DFT results

* ordered EuMg$_{0.5}$Zn$_{0.5}$Al$_3$ (C222), +3% biaxial strain parallel to (100): HISS spin polarization around the Fermi energy -2.08 %, maximum spin magnetic moment on a single atom 7.004 Bohr magnetons, energy relative to the unstrained structure 16.22 meV atom⁻¹, ⟨σ$_∥$⟩ (tension positive) 3.738 GPa
* C28H30O2S2 (P-1), at 4 GPa: DD-r2SCANH computed lowest direct band-gap energy E$_{dir}$ 2.122 eV
* Ca2 Cl1 N1 (R-3m), [1-100]–[11-20] shear strain: +4.5%: TPSS energy relative to the unstrained structure 5.727 meV atom⁻¹, shear stress 2.102 GPa
* C$_{16}$H$_{10}$HgN$_4$O$_2$ (P-1): rVV10 bulk modulus K 19 GPa
* Pb1 Ru2 Sn3 (Fmm2): optB86b-vdW volume 20.2 Å3/atom
* B4 Cr1 Mg1 Mn2 (Pmmm): HSE06 DOS near E$_F$ (about ±0.2 eV) 0.181 states/eV per atom, Hill-averaged shear modulus G$_H$ 162.3 GPa, Hill-averaged Young's modulus 386.9 GPa, ν (Hill average) 0.192, isotropic aggregate V$_P$ 8.879 km/s, aggregate shear-wave velocity V$_S$ 5.480 km/s
* CdHfNbC (P2/m): optB88-vdW computed band-gap energy 0.00 eV
* Ca2 N1 (R-3m): HSE06+D3(BJ) volume 22.6 Å3/atom; vs expt.: volume = 24.02 Å³/atom (298 K, diffraction)
* In3GaP2Bi2 (Amm2), on the lattice of In3GaP2Sb2: PBEsol DOS near E$_F$ (about ±0.2 eV) 0.079 states/eV per atom
* Ti1 Zn7 (Fm-3m): PBEsol calculated density 7.269 g/cm3, mean nearest-neighbour (NN) spacing 2.733 Å, length of lattice vector a 7.730 Å, mean distance between the titanium site and the 12 closest atoms 2.733 Å
* Fe4Cd3Ge (P4/mmm): optB86b-vdW (remark: doubtful: it includes the strain energy of another functional's geometry) formation enthalpy 0.28 eV per atom
* AlGaSSe2 (P1): HSE06 formation enthalpy -0.87 eV per atom